rhombohedral CoCu₂Al₂ in R3m (biaxially strained by +2% in the (0001) plane) was studied in DFT-PBEsol, where its magnetic moment equals 0.21 μ_B/atom.

Within DFT (LDA), tetragonal YSbO₄ in I4₁/amd (remark: doubtful) is found to have a m_h* (harmonic average over directions) of 2.628 m_e.

hexagonal CsCdBr₃ was studied in HSE06@PBE, where its computed minimum direct band gap equals 3.978 eV. When it is measured, the optical gap is 4.1 eV (experimental value quoted from earlier work).

Within DFT-PBEsol, Sr in P63/mmc is found to have a near-Fermi-level density of states (DOS, window half-width ≈ 0.2 eV) of 1.281 states/eV per atom and a Fermi-surface average of v_F of 2.353 10⁵ m/s.

Within HSEsol, monoclinic MoTa₂VO₈ in Cm (biaxially strained by +1% in the (001) plane) is found to have a magnetic moment of 0.25 μ_B/atom.

Within DFT-PBE, trigonal NbW₂Mo₃C₆ in P3m1 is found to have a near-Fermi-level density of states (DOS, window half-width ≈ 0.4 eV) of 0.291 states/eV per atom.

Within DFT-PBEsol, hexagonal TaNbC₂ in P6̄m2 is found to have a unit-cell edge length a of 3.025 Å, a lattice parameter c of 5.710 Å, a theoretical density of 10.93 g/cm3, a mean nearest-neighbour distance of 2.255 Å, a min. C–1NN distance of 2.254 Å and a maximum distance from C to its first-shell neighbors of 2.258 Å.

Within PET-OMat-S+D3(BJ) (machine-learned potential), 1T-HfSe₂ in P3̄m1 (biaxially strained by +3% in the (0001) plane) is found to have a mean atomic volume of 25.3 Å3/atom.